Computed values

Calculations on orthorhombic ThU₃C₄(130) surface in Cmmm with DFT-r2SCAN yield a surface energy of 1.60 J/m².
With DFT-r2SCAN, we obtain for monoclinic Li₂CaMgAl₂N₄ in Pc a net magnetic moment of 0.00 μB per atom.
Calculations on tetragonal MgGa₂Te₄ in I-4 with DD-r2SCANH with spin-orbit coupling yield a calculated band gap of 2.12 eV.
Calculations on cubic Cs₃TaO₄ in P2₁3 with DFT-HSE06 yield a calculated band gap of 5.45 eV.
Calculations on orthorhombic CaCu₄O₅ in Pmmn with r2SCAN+U+rVV10 yield a volume of 10.8 Å³ per atom.
Calculations on Ac2PtSn6 in Cmmm with DFT-r2SCAN yield a volume of 29.4 Å³ per atom.
With derived from HSE06, and from the study of self-trapping (r2SCAN+rVV10, with the carrier's self-interaction removed), with any spin-orbit correction, we obtain for K12(AsO5)(AsO4)3 in P1 a calculated band gap, with any spin-orbit shift, less the depth of the self-trapped hole's level of 2.13 eV.
Calculations on orthorhombic Zr₃Pt₂CuInSn₂(101) surface in Imm2 with DFT-r2SCAN yield a surface energy of 1.65 J/m².
Calculations on hexagonal MgMoN₂ in P-6m2 with DFT-r2SCAN yield a volume of 9.7 Å³ per atom. Experimentally, MgMoN2 (P63/mmc) has a volume of 9.68 Å³/atom (298 K, diffraction).
With DFT-r2SCAN, we obtain for the (302) surface of Zr3Pd4P3 in Pnma a surface energy of 1.77 J/m².
With DFT-r2SCAN, we obtain for tetragonal Ca₃SiO₅ in P4/nmm a net magnetic moment of 0.00 μB per atom.
Calculations on orthorhombic RbGeON in Ima2 with DFT-HSE06 yield a net magnetic moment of 0.00 μB per atom.
Calculations on Bi4TeS5 in P2/m with r2SCAN+rVV10 yield a bulk modulus of 34 GPa.
Calculations on trigonal Pt₂B in P-3m1 with r2SCAN+D4 yield a shear modulus of 56 GPa and a Young's modulus of 155 GPa.
With r2SCAN+U, we obtain for T′-La₂CuO₄ a net magnetic moment of 0.00 μB per atom.
Calculations on orthorhombic Al₇TiTa₁₆O₄₈ in Fmm2 with DFT-r2SCAN yield a formation energy of -3.06 eV per atom.
Calculations on trigonal AlGeAsO₆ in P312 with r2SCAN+rVV10 yield a net magnetic moment of 0.00 μB per atom.
Calculations on triclinic La₅NSe₄(1-10) surface in P-1 with DFT-r2SCAN yield a work function of 2.43 eV.
Calculations on tetragonal HgSc₂HfS₆ in I4₁/amd with DFT-r2SCAN yield a density of 4.75 g/cm³, an energy above competing phases of 26 meV/atom and a cohesive energy of 4.93 eV/atom.
Calculations on tetragonal MgAl₂S₄ in P4₁22 with r2SCAN+rVV10 yield a volume of 18.4 Å³ per atom. In the lab, MgAl2S4 (Pnma) shows a volume of 19.10 Å³/atom (diffraction).
With r2SCANh, we obtain for triclinic La₃LuMo₆O₂₄ in P1 (no spin) a formation energy of -2.71 eV per atom.
With DFT-HSE06, we obtain for vaterite LuBO3 in C2/c a calculated band gap of 7.42 eV.
With DFT-PBEsol, we obtain for rock-salt VC in Fm-3m a bulk modulus of 330 GPa.
With DFT-HSE06, we obtain for monoclinic Ba₈Ge₁₉WSi₁₂O₇₂ in Pm a calculated band gap with spin-orbit coupling of 2.38 eV.
Calculations on Ni3PdSi4 in P21/m with DFT-r2SCAN yield a volume of 12.6 Å³ per atom.
With DFT-HSE06, we obtain for TaMoO4 in P-1 a largest atomic moment of 1.43 μB and a magnetisation of 0.00 T.
With DFT-r2SCAN, we obtain for CuPt-ordered In₂AsP in R3m a density of 5.14 g/cm³, an energy above competing phases of 7 meV/atom and a cohesive energy of 3.14 eV/atom.
With DFT-HSE06, we obtain for monoclinic Ge₂Nb₂O₇ in P2₁ a calculated least direct gap of 2.72 eV.
With r2SCAN+rVV10, we obtain for triclinic Si₂₀S₃₉ in P1 a shear modulus of 23 GPa and a Young's modulus of 56 GPa.
With DFT-HSE06, we obtain for rhombohedral YSiTe₃ in R-3 a calculated least direct gap of 1.90 eV.
Calculations on tetragonal Ti₂CoAl₃(113) surface in P-4m2 with DFT-r2SCAN yield a surface energy of 1.81 J/m².
With r2SCAN+rVV10, we obtain for monoclinic AgGaP₂S₆(010) surface in P2₁ a surface energy of 0.14 J/m².